Computed values

| Formula | Symmetry | Case | Method | Remark | Static dielectric constant | lab value |
|---|---|---|---|---|---|---|
| RbCl | Pm-3m | +1.2% uniaxial strain along [110] | GGA-PBEsol | - | 7.8 | unstrained RbCl (NaCl type, Fm-3m): static permittivity 5 |
| rhombohedral tungsten disulfide | - | +0.8% [11-20] uniaxial strain | PBE+D3(BJ) | - | 11.9 | - |
| GaAl2P3 | Imm2 | lattice parameters set to GaAl2As3 values | GGA-PBEsol | - | 12.5 | - |
| Ca2NCl | R-3m | -2% uniaxial strain along [0001] | GGA-PBEsol | - | 13.2 | - |
| Al3P2As | Imm2 | on the lattice of Ga3P2As | GGA-PBEsol | - | 10.8 | - |
| 2H-aluminum phosphide | - | - | r2SCAN+D3(BJ)-ATM | - | 9.5 | AlP (F-43m): static permittivity 9.8 (300 K) |
| trigonal lithium hexafluorozirconate | - | - | GGA-PBEsol | - | 9.7 | - |
| ordered Mg0.25Cd0.5Zn0.25S | P3m1 | - | GGA-PBEsol | - | 8.7 | - |
| lead fluoride (PbF2) | Fm-3m | - | GGA-PBE | - | 34.9 | static permittivity 29.3 (cubic, temperature doubtful, printed as about 20 K) |
| rubidium hexafluoroarsenate (RbAsF6) | R-3 | - | GGA-PBEsol | - | 5.3 | - |
| gallium phosphate (GaPO4) | I-4 | - | r²SCAN | - | 4.5 | GaPO4 (P3121): static permittivity 6.2 (single crystal, in the basal plane, 293 K, dielectric measurement at 50 kHz) |
| ZnSnO2 | Pm | - | GGA-PBEsol | doubtful | 15.9 | - |
| ordered Mg0.5Zn0.5H2O2 | P2/m | +2.4% (100) biaxial strain, out-of-plane dimension fixed | PBE+D3(BJ) | - | 8.4 | - |
| ferroelectric lithium niobate | R3c | relaxed from the Cc phase | GGA-PBEsol | - | 38.6 | static permittivity 28 (single crystal, 298 K, component along modulating field) |
| KMgP | P4/nmm | - | r²SCAN | - | 10.2 | - |
| CdI2-type hafnium diselenide | - | +0.8% [11-20] uniaxial strain | PBE+D3(BJ) | - | 42.5 | unstrained HfSe2 (CdI2 type, P-3m1): static permittivity 38.2 (in the basal plane, 298 K, from oscillator fit to reflectance, infrared reflectance) |